How well do first-principles methods describe C4H4CdCl2N6 (C2/c)?

Volume. Calculations give 12.96 Å³/atom with r2SCAN+rVV10. Experiment gives 13.47 Å³/atom (213 K, diffraction).